Q: What does HISS give for rhombohedral ordered In0.5Al0.5P0.5Sb0.5 in R3m?
A: The calculated Eg (direct) is 0.705 eV.

Q: What does evGW0@r²SCAN give for tetragonal HfAg2LiNaS4 in P-42m (under biaxial strain of -2% in the (001) plane)?
A: The calculated Eg (direct) is 3.951 eV.

Q: What does DFT-PBEsol give for Rb3ClI2 in P-3m1 (on the lattice of Cs3ClI2)?
A: The calculated Eg (direct) is 3.532 eV.

Q: What does DFT-HSE06 give for rhombohedral GaCdSbSe in R3m?
A: The calculated Eg (direct) is 0.888 eV.

Q: What does evGW0@r²SCAN give for ferroelectric LiTaO3 in R3c (+0.8% biaxial strain in the (10-10) plane)?
A: The calculated Eg (direct) is 5.874 eV.
As measured, unstrained LiTaO3 (R3c) has a smallest direct gap of 4.9 eV (298 K).

Task: estimate the PBE0 result for tetragonal ordered Ga0.4Al0.6N in I4/mmm (at p = 6 GPa).
Answer: calculated Eg (direct) 5.253 eV
As measured, Ga0.4Al0.6N (alloy, P63mc) has a band gap of 5.0 eV (film, 10 K, band-edge photoluminescence peak).

Q: What does MS2 give for tetragonal In2Sr2O5 in P4/mmm?
A: The calculated Eg (direct) is 1.456 eV.

Task: estimate the DFT-HSE06 result for tetragonal NbAgO3 in P4mm.
Answer: calculated Eg (direct) 3.198 eV
Experiment gives NbAgO3 (Pbcm) a band gap of 2.8 eV (polycrystal, UV-vis absorption).

Task: estimate the TM result for full-Heusler AuBa2Sb (under biaxial strain of +4.5% in the (001) plane).
Answer: calculated Eg (direct) 0.861 eV

Task: estimate the MGGAC result for CsRbK2I4 in P2/m (at 4 GPa).
Answer: calculated Eg (direct) 5.162 eV

Q: What does DFT-r2SCAN give for tetragonal MgNaP in P4/nmm?
A: The calculated Eg (direct) is 2.340 eV.

Task: estimate the DFT-HSE06 result for tetragonal ZrAu4S4 in I-42m.
Answer: calculated Eg (direct) 0.821 eV and orientationally averaged effective hole mass (harmonic average) 1.275 m₀

Q: What does DFT-HSE06 give for orthorhombic Mg3SSe2 in Immm?
A: The calculated Eg (direct) is 2.914 eV.

Task: estimate the rVV10 result for ReNCl4 in I4 (at 4 GPa).
Answer: calculated Eg (direct) 0.940 eV

Task: estimate the AM05 result for Cs2GeClBr5 in I4mm.
Answer: calculated Eg (direct) 0.786 eV

Q: What does PBE0 give for chalcopyrite SnZnAs2 in I-42d?
A: The calculated Eg (direct) is 1.241 eV.
In the lab, it shows a band gap of 0.7 eV (polycrystal, thermal gap from Arrhenius slope of high-temperature conductivity).

Task: estimate the DFT (LDA) result for rhombohedral TiLa2CaO6 in R-3.
Answer: calculated Eg (direct) 3.217 eV

Task: estimate the DFT-HSE06 result for CaSnF6 in P312.
Answer: calculated Eg (direct) 8.072 eV

Q: What does BEEF-vdW give for tetragonal AuCsS2 in P4/mbm?
A: The calculated Eg (direct) is 1.499 eV.

Task: estimate the B3LYP result for monoclinic ZrSnGe2O7 in C2.
Answer: calculated Eg (direct) 4.592 eV

Q: What does DFT-r2SCAN give for rhombohedral ZnK2GeCl6 in R3 (+3% biaxial strain parallel to (10-10), zero out-of-plane strain)?
A: The calculated Eg (direct) is 4.241 eV.

Q: What does DFT-r2SCAN give for orthorhombic Ti2Ba3O7 in Fmm2?
A: The calculated Eg (direct) is 2.948 eV.

Q: What does r²SCAN+rVV10 give for B4P3Sb in P3m1 (+0.5% uniaxial strain along [1-100]) (remark: doubtful: the gap is so narrow that the bands may be crossed or inverted)?
A: The calculated Eg (direct) is 1.347 eV.

Task: estimate the DFT-HSE06 result for MgCdCa2O4 in R3m.
Answer: calculated Eg (direct) 2.950 eV and orientationally averaged effective hole mass (harmonic average) 1.179 m₀

Q: What does MS-B86bl give for monoclinic HgAg2SiSeTe3 in Cm?
A: The calculated Eg (direct) is 0.327 eV.

Task: estimate the DFT-HSE06 result for monoclinic Rb4H4TeSSe2 in Cm (lattice fixed to that of Cs4H4TeSSe2).
Answer: calculated Eg (direct) 3.369 eV

Task: estimate the DD-r²SCANH result for rhombohedral ZnK2Cs2As2 in R-3m (lattice fixed to that of Cs2K2ZnSb2).
Answer: calculated Eg (direct) 1.719 eV

Task: estimate the CAM-B3LYP result for monoclinic ordered GaAs0.5Sb0.5 in Cm (-1.5% uniaxial deformation along [100]).
Answer: calculated Eg (direct) 3.002 eV
In the lab, unstrained GaAs0.5Sb0.5 (alloy, F-43m) shows a band gap of 0.81 eV.

Q: What does r²SCAN50 give for orthorhombic ordered Ga0.25Al0.75P0.5As0.5 in Pmm2?
A: The calculated Eg (direct) is 4.186 eV.

Task: estimate the DD-RSH-CAM result for trigonal Ga5InAs6 in P31m (-1.5% uniaxial deformation along [11-20]).
Answer: calculated Eg (direct) 1.052 eV

Task: estimate the DD-RSH-CAM result for tetragonal ordered ZnS0.5Se0.5 in I-42d (under biaxial strain of +1% in the (110) plane).
Answer: calculated Eg (direct) 3.238 eV

Task: estimate the PBEsol+D3(BJ) result for rhombohedral ordered SrS0.5Se0.5 in R3m.
Answer: calculated Eg (direct) 2.704 eV